Calculated properties

MgZnO2 [R3m], +3.6% biaxial strain in the (10-10) plane, other dimensions held
functional: GW (G0W0 from r2SCAN)
calculated energy band gap: 3.31 eV
experimental value: Mg0.5Zn0.5O (alloy): band gap = 4.5 eV (film)

SnSi3 [P3m1], under uniaxial strain of -1% in the [0001] direction
functional: HSE
calculated energy band gap: 0.53 eV

NaAsTi2O6 [C2/m]
functional: HSE
calculated energy band gap: 3.16 eV

KMgAs [P4/nmm]
functional: WC
calculated energy band gap: 1.17 eV

MgTl2SiSe4 [I-42m], (001) biaxial strain, ε = +2%
functional: CAM-B3LYP
calculated energy band gap: 3.52 eV

NbWMo [P3m1]
functional: rev-vdW-DF2
calculated energy band gap: 0.00 eV

Y2O2Te [I4/mmm], +1.6% uniaxial strain along [100], other dimensions held
functional: r²SCAN
calculated energy band gap: 1.34 eV

BaCaS2 [R-3m]
functional: PBEsol+D3(BJ)
calculated energy band gap: 1.82 eV

CaF2 [Fm-3m]
functional: HSE
calculated energy band gap: 9.45 eV
experimental value: band gap = 11.8 eV

CsAgSnCl6 [P312]
functional: r2SCAN0
calculated energy band gap: 4.37 eV

HfVN2 [Pmmn], same cell size and shape as HfTiN2
functional: HSE
calculated energy band gap: 0.00 eV

Hg3Ag [Cmmm]
functional: GGA-PBEsol
calculated energy band gap: 0.00 eV

Hg3Zn3Se2S2Te2 [Cm]
functional: TASK
calculated energy band gap: 0.92 eV

Ti2SiO6 [C2]
functional: rSCAN
calculated energy band gap: 4.21 eV

HgSc2SeTe3 [P1]
functional: HSE
calculated energy band gap: 1.72 eV

PbTe [P6_3/mmc], under uniaxial strain of -0.8% in the [11-20] direction
functional: DFT-LDA
calculated energy band gap: 0.00 eV
experimental value: unstrained PbTe (phase not stated): band gap = 0.31 eV (298 K, direct, at L point)

chalcopyrite CuBSe2
functional: mBJ
calculated energy band gap: 1.98 eV

Mo4PdSi5 [P4/mmm], same cell size and shape as Ru4PdSi5
functional: GGA-PBEsol
calculated energy band gap: 0.00 eV

MgY2S3 [P-3m1]
functional: DFT-LDA
calculated energy band gap: 0.00 eV

YAlO3 [R-3c], +1.2% biaxial strain in the (0001) plane
functional: HSE
calculated energy band gap: 6.69 eV

Hf2RhGa [P4/mmm]
functional: r²SCAN
calculated energy band gap: 0.00 eV

CdZn3Se4 [P3m1], same cell size and shape as CdZn3S4
functional: HISS+SOC
calculated energy band gap: 2.65 eV
experimental value: CdZn3Se4 (alloy, F-43m): band gap = 2.46 eV (film, 15 K, photoluminescence)

ZnSb2 [Pna2_1]
functional: HSE
calculated energy band gap: 1.28 eV

CaCuBiTe3 [P2_1/m]
functional: AK13
calculated energy band gap: 1.06 eV